Calculated properties

alpha-Zn2V2O7 (space group #15), 4.5 GPa | DFT (r2SCAN) | longest distance from V to its first shell of neighbours: 1.750 Å | change in volume: -11.69 %
VP (space group #109) | SevenNet-l3i5 (machine-learned potential) | volume: 13.4 Å³/atom; vs experimental value: VP (P63/mmc): volume 13.62 Å³/atom (diffraction)
Heusler MnCo2Si, under biaxial strain of -2.4% in the (001) plane | DFT (LDA) | net magnetic moment: 1.22 μB/atom; vs experimental value: unstrained MnCo2Si (L2_1 full Heusler, Fm-3m): saturation moment per atom 1.275 μB
Ti2CoN2 (space group #139) | DFT (r2SCAN) | density of states within about 0.2 eV of the Fermi level: 0.266 states/eV per atom | spin polarisation near the Fermi level: 67.54 %